| Formula | Space group | Case | Method | Remark | Result | measured |
|---|---|---|---|---|---|---|
| WMoO6 | Pmma | Pmma order with 67% unlike pairs | HSE06@PBE | - | calculated VBM–CBM gap 1.8 eV | - |
| monoclinic IrNi2PdSi4 | Pm, monoclinic | (010) plane strained biaxially by -2% | PET-OMat-S (machine-learned potential) | - | volume 13 Å³/atom | - |
| tetragonal Ca2O6SiTi | P4/mmm, tetragonal | - | DFT (PBEsol) | - | c33 385.0 GPa; c44 135.3 GPa; polycrystalline Poisson's ratio ν (Hill average) 0.232; polycrystalline P-wave velocity 9.649 km s⁻¹; isotropic aggregate VS 5.699 km s⁻¹; θD^el 864.0 K | - |
| CdZnSnO4 | Imma | - | HSE06@PBE | - | calculated VBM–CBM gap 1.7 eV | - |
| LaNiGa2 | Cmmm | at 12 GPa | r2SCAN meta-GGA | - | volume 18 Å³/atom | - |
| orthorhombic ordered In0.25Al0.75P0.5As0.5 | Pmm2, orthorhombic | - | DFT (PBEsol) | doubtful | low-frequency dielectric constant 12 | - |
| Ga3P2Sb | P3m1 | - | DFT (PBE) | doubtful: the k-mesh, or the interpolation on it, may be too coarse | modulus of rigidity (Hill average) 22.73 GPa; modulus of elasticity (Hill average) 60.68 GPa; c11 91.55 GPa; c12 61.11 GPa; c13 28.09 GPa; c33 133.3 GPa | - |
| P2S6TiV | - | two-dimensional structure | DFT-LDA | - | unit-cell edge length a 5.731 Å; mean nearest-neighbour distance 2.125 Å; separation of the outermost nuclei along the surface normal 3.116 Å; smallest first-neighbour distance of vanadium 2.407 Å; d_max from V to its first coordination shell 2.407 Å | - |
| CaMnF4 | I4/mcm | +2.4% biaxial strain in the (001) plane, other dimensions held | DFT (PBE) | - | mean nearest-neighbour distance 2.140 Å; smallest first-neighbour distance of manganese 2.086 Å; d_max from Mn to its first coordination shell 2.086 Å | - |
| galena (PbS) | - | uniaxial strain ε = +1.5% along [001] | PET-OMat-S (machine-learned potential) | - | volume 27 Å³/atom | unstrained PbS (Fm-3m): volume = 25.98 Å³/atom (200 K, diffraction) |
| MgZn7O8 | P3m1 | -2% biaxial strain in the (0001) plane | DFT (PBEsol) | - | volume 12 Å³/atom | - |
| PtPd3Si4 | R3 | - | DFT (PBEsol) | - | volume 14 Å³/atom | - |